First-principles data

Within r²SCAN, La1 Si4 Zr7 (space group C2) (middle dopant pair) is found to have a minimum distance between the two lanthanum atoms of 3.252 Å. C4 Ti2 V1 W1(010) (space group C2/m) (slab thickness = 4.5 Å) was studied in r²SCAN, where its DOS within ~0.2 eV of EF equals 0.463 states/eV per atom. Within r²SCAN, the (010) surface of Mg2Cd2HgS5 (space group Cm) (4.1 Å film) is found to have an electron affinity (EA) of 3.6 eV. Within HSE06, the (100) surface of RuZn3 (space group I4/mmm) (5.6 Å film) is found to have an electron work function of 4.4 eV. Within LDA, substitutional arsenic on the phosphorus site (As(P)) (site 1 of 2) in La4 P2 Sb1 Se1 (space group P2/m) (substituted fraction x = 1/8) (remark: doubtful: it includes the strain energy of another functional's geometry) is found to have a substitutional energy of 0.0 eV. In1 Mg2 N1(11-20) (space group P63/mmc) (slab thickness = 8.0 Å) was studied in HSE06, where its electron work function equals 3.8 eV. Al3 As2 Sb1 (space group P1) was studied in TPSS, where its calculated largest gap near EF equals 1.086 eV and its calculated highest occupied to lowest unoccupied eigenvalue gap equals 1.086 eV. Within HSE06, a neutral vacant vanadium site (Va(V)) (12-fold site) in Ti5 V8 (space group R-3m) (supercell size: 52 atoms, chemical potential limit: Ti-rich) (remark: doubtful: it includes the strain energy of another functional's geometry) is found to have a formation enthalpy of -0.4 eV. A neutral vacant selenium site (Va(Se)) in a sheet of Hf2 Se6 Ta1 (36 atoms/cell) was studied in PBEsol (remark: doubtful: the average over energy may be far from the value at the Fermi level itself, and can even change the other way), where its DOS within ~0.4 eV of EF equals 0.390 states/eV per atom. Substitutional bismuth on the phosphorus site (Bi(P)) in ordered chalcopyrite ZnSnP2 (substituted fraction x = 1/16) was studied in HSE06 (remark: doubtful: it includes the strain energy of another functional's geometry), where its substitutional energy equals 1.2 eV. Within HSE06+D3, Ga3 In3 Se1 Te5 (space group Cm) is found to have a volume per atom of 32 A^3/atom. Within r2SCAN+D3(BJ), a two-dimensional (2D) nanosheet of C1 F2 Sc2 (space group P-3m1) (1 monolayer) is found to have an electron affinity (EA) of 3.7 eV. ordered GaP0.2Sb0.8(100) (space group Imm2) (slab thickness = 8.5 Å) was studied in sX-LDA, where its calculated lowest direct band-gap energy E_dir equals 1.095 eV. HfGeO4 (space group I41/a) was studied in r²SCAN, where its volume per atom equals 10 A^3/atom. Experimentally, HfGeO4 (I41/a) has a volume of 10.34 Å³/atom (diffraction). Within PBEsol, a neutral vacant hydrogen site (Va(H)) (site 3 of 3) in Ba1 H4 O3 (space group Pmc21) (32-site supercell, all Δμ = 0 relative to the elemental phases) is found to have a formation enthalpy of 3.1 eV. Within LDA, substitutional sulfur on the selenium site (S(Se)) (site 3 of 3) in Mo1 Se3 Te1 Zr1 (space group P3m1) (substituted fraction x = 1/12) is found to have a DOS within ~0.4 eV of EF of 0.443 states/eV per atom.